First-principles data

Q: What does r2SCAN's gap plus its shift to 300 K, by r2SCAN's harmonic phonons, and in part a learned potential's expansion of a structure that it relaxed and DFT didn't give for orthorhombic alpha-CuSCN (with r2SCAN cell and atomic positions)?
A: The calculated band gap is 2.32 eV.
When CuSCN (phase not stated) is measured, the band gap is 3.4 eV (p-type).

Task: estimate the DD-RSH-CAM result for Tl4PbTe3 in I4/mcm (on the r2SCAN+rVV10 structure) (remark: without spin–orbit coupling, which may invert its bands).
Answer: calculated band gap 0.19 eV
When it is measured, the band gap is 0.19 eV (tetragonal, single crystal, ellipsometry / UV-vis diffuse reflectance).

Task: estimate the G0W0@r2SCAN result for AsSe2Tl in No. 14 (structure relaxed with r2SCAN+rVV10).
Answer: calculated band gap 1.75 eV

Task: estimate the revPBE result for triclinic Ag$_{2}$Mo$_{2}$O$_{7}$ in P$\bar{1}$, #2 (remark: it relaxed far from the starting structure).
Answer: calculated band gap 2.61 eV
In experiments on it, the band gap is 2.63 eV (diffuse reflectance).

Q: What does B3LYP give for Ba3Ho2P4S16 in Pbcn (remark: 4f levels left out)?
A: The calculated band gap is 3.85 eV.

Q: What does HSEsol give for PbCl2-type SnCl$_{2}$?
A: The calculated band gap is 3.80 eV.
In experiments on it, the band gap is 3.9 eV.

Q: What does PBE0 give for Li2ZnSnSe4 in Pc?
A: The calculated band gap is 3.27 eV.
As measured, it has a band gap of 2.0 eV (monoclinic).

Task: estimate the r²SCAN result for NaCl.
Answer: calculated band gap 5.97 eV
In the lab, it shows a band gap of 8.4 eV (rocksalt, 80 K, direct, Γ15(3/2)-Γ1 interband threshold, optical absorption).

Task: estimate the CAM-B3LYP result for rock-salt PbTe in Fm-3m (on the r2SCAN+rVV10 structure).
Answer: calculated band gap 3.32 eV
As measured, it has a band gap of 0.29 eV (cubic, 300 K).

Task: estimate the vdW-DF2 result for orthorhombic Ag$_{2}$WO$_{4}$ in Pnn2, #34.
Answer: calculated band gap 1.79 eV
When Ag2WO4 (Pnn2) is measured, the optical gap is 3.22 eV (at an unstated temperature, on a commercial sample).

Q: What does OFR2 give for zinc-blende GaAs in F-43m?
A: The calculated band gap is 0.73 eV.
Experiment gives GaAs (F-43m) a band gap of 1.42 eV (zincblende, 300 K, spectroscopic ellipsometry).

Task: estimate the HSE06 with spin-orbit coupling result for monoclinic Na$_{2}$Ti$_{6}$O$_{13}$ in C2/m, #12 (with r2SCAN cell and atomic positions).
Answer: calculated band gap 4.65 eV
In the lab, it shows a band gap of 3.5 eV (powder).